Calculated properties

PBE0 predicts that H (P63/mmc) has a calculated smallest direct gap of 11.02 eV. When H2 (solid, P63/mmc) is measured, the optical gap is 11.1 eV (solid hydrogen, absorption edge, approximate).
r²SCAN predicts that AuInS2 (P3m1) (remark: doubtful) has a mean Fermi velocity of 3.948 10⁵ m/s.
SCAN gives Pb2SnHfO6 (P4mm) a hole mass (harmonic mean over directions) of 0.679 m_e.
LDA gives Ru2CoNi (P4/mmm) a density of states within about 0.2 eV of the Fermi level of 1.669 states/eV per atom, a spin polarisation near the Fermi level of -36.28 % and a largest spin moment on one atom of 0.897 μB.
PBE predicts that AgCu5I6 (Pm) has a shortest distance from I to its first shell of neighbours of 2.622 Å and a longest distance from I to its first shell of neighbours of 2.826 Å.
PBEsol predicts that PdPt3Si4 (Amm2) has a density of states within about 0.2 eV of the Fermi level of 0.142 states/eV per atom.
PBE gives BaZnO2 (P3121) (biaxially strained by +0.75% in the (0001) plane) a volume of 18 Å³ per atom. Measurements on unstrained BaZnO2 (P3121) find a volume of 16.84 Å³/atom (diffraction).
PBE+D3(BJ) predicts that MoCrO5S (Pm) (biaxially strained by -0.5% in the (001) plane) has an energy relative to the unstrained cell of 0.214 meV/atom and a mean in-plane stress, positive in tension of -0.404 GPa.
PBEsol gives SnSe2 (P42/mnm) (remark: without LO-TO splitting) a highest zone-center phonon frequency of 204 cm⁻¹.
PET-OMat-S (machine-learned potential) gives ordered InP0.25As0.5Sb0.25 (Amm2) a shear modulus (Hill average) of 23.45 GPa and a Young's modulus (Hill average) of 60.07 GPa.
revTPSS gives NiRhCo2 (P3m1) a density of states within about 0.2 eV of the Fermi level of 0.986 states/eV per atom, a mean Fermi velocity of 3.160 10⁵ m/s, a spin polarisation near the Fermi level of -47.32 % and a largest spin moment on one atom of 1.773 μB.
r²SCAN predicts that ordered Hf0.5Zr0.5CO4 (I-4m2) (at p = 1.5 GPa) has a calculated smallest direct gap of 5.239 eV.
HSE06@PBE gives Cs4Au6S5 (P31m) (-1.5% uniaxial strain along [11-20]) a calculated smallest direct gap of 3.154 eV.
LDA predicts that GaAlO3 (R3c) has a lattice constant a of 4.851 Å, a lattice constant c of 13.09 Å, a density of 5.405 g/cm³, a mean distance to the nearest neighbour of 1.871 Å, a shortest distance from O to its first shell of neighbours of 1.863 Å and a longest distance from O to its first shell of neighbours of 2.072 Å.
WC gives Ti2PdNiSi4 (Pm) (at p = 3 GPa) a density of states within about 0.2 eV of the Fermi level of 0.440 states/eV per atom.
PBEsol gives Ge3Sn (C2/m) (+1.5% shear strain between [001] and [010]) a density of states within about 0.2 eV of the Fermi level of 0.100 states/eV per atom, an energy relative to the unstrained cell of 0.619 meV/atom and a shear stress of 0.508 GPa.